Computed values

r2SCAN predicts that ScNbBe2Si2 (space group P-6m2) (no spin) has a volume of 14 Å³/atom.
r²SCAN+rVV10 gives CsFeCrTe₃ (space group Cmcm) a formation energy of -0.6 eV/atom.
r²SCAN+rVV10 gives rubidium lead bromide (space group Pnma) a density of 5.11 g/cm³ and a cohesive energy of 3.13 eV/atom.
HSE06 predicts that Ba₄SbI₅ (space group Cmmm) has a calculated band gap of 1.6 eV.
r2SCAN predicts that KFeP (space group P4/nmm) has a formation energy of -0.5 eV/atom.
r²SCAN+U+rVV10 gives K3Fe2Cl7F2 (space group Cm) a volume of 22 Å³/atom.
r²SCAN+U+V gives CoIBr (space group I2₁2₁2₁) (element: Co) a mean U by linear response in r2SCAN of 4.31 eV and a mean V to the ligands by linear response in r2SCAN of -0.32 eV.
r²SCAN+rVV10 gives Ba₂AgCoS₄ (space group P2₁/m) a largest atomic moment of 2.13 μB, a magnetisation of 0.00 T, a size of the spin polarisation at Fermi level of 0.0 % and a lead of parallel spins over the best other order of -22 meV per magnetic atom.
r2SCAN predicts that potassium cuprate(III) (space group Cmcm) has a volume of 17 Å³/atom. In experiments on it, the volume is 17.39 Å³/atom (diffraction).
PBE predicts that Cs2O (space group P21/c) has a density of 4.21 g/cm³, an energy above competing phases of 65 meV/atom and a cohesive energy of 2.43 eV/atom. In the lab, Cs2O (R-3m) shows a cohesive energy of 2.58 eV per atom (heats of formation). In the lab, Cs2O (hexagonal, R-3m) shows a density of 4.65 g/cm³ (298 K).
PBE predicts that TbTaB₄ (space group P6/mmm) has a formation energy of -0.7 eV/atom.
r2SCAN predicts that K₃U₄O₁₂ (space group P4mm) has a density of 6.73 g/cm³, an energy above competing phases of 27 meV/atom and a cohesive energy of 6.28 eV/atom.